Calculated properties

At the BEEF-vdW level, BiSbSe2Te (P21/m) shows a formation energy of -0.26 eV atom⁻¹. According to PET-OMat-S+D3(BJ) (machine-learned potential), SrCa2Sb2 (P-3m1, trigonal) has a lowest ω_opt(Γ) (< 0 if imaginary) of 75.42 cm^-1, an orientation-averaged phonon thermal conductivity at room temperature of 2.847 W/m-K, a lattice thermal conductivity κ_⊥ (normal to c) at room temperature of 2.685 W/m-K, a c-axis component of the lattice thermal conductivity tensor at room temperature of 3.170 W/m-K and an average lattice thermal conductivity of the isotopically pure crystal at room temperature of 2.862 W/m-K. According to PET-MAD-S 1.6 (machine-learned potential), In4GaP4As (Imm2, orthorhombic) has a formation energy of -0.38 eV atom⁻¹. According to DFT-r2SCAN, zinc telluride (ZnTe) (uniaxially strained by -2.4% along [110]) has an average volume per atom of 28.2 Å^3/atom. In experiments on unstrained ZnTe (F-43m), the volume is 28.22 Å³/atom (diffraction).